Simulation summary

[rVV10] Ba7Tl12Zn2S14 [P1], far pair: interaction energy of the pair (negative for attraction) = -0.629 eV
[r²SCAN] Ti2TaW2N5 [P3m1]: density of states within about 0.4 eV of the Fermi level = 0.415 states/eV per atom
[r²SCAN] niobium dioxide (NbO2) [Cmcm] (remark: doubtful: two programs disagree under PBEsol): lattice constant c = 5.768 Å
[r²SCAN] dhcp FeH [P63/mmc]: lattice constant a = 2.632 Å, lattice constant c = 9.101 Å, density = 6.917 g/cm³, mean distance to the nearest neighbour = 1.890 Å, shortest distance between two atoms = 1.881 Å [experiment: a = 2.679, c = 8.77 Å (polycrystal, 90 K, neutron diffraction)]
[mBEEF] Hf2VGe2 [P4/mbm]: volume = 16.7 Å³ per atom
[WC] Tl2HfCl4Br2 [C2/m]: computed band gap = 3.28 eV
[r²SCAN+rVV10] Pt3NiAl4 [P4/mmm] (remark: doubtful: it includes the strain energy of another functional's geometry): energy of formation = -0.91 eV per atom
[vdW-DF2] BiSF [Pnma], sheet, 3 layers: computed band gap = 1.86 eV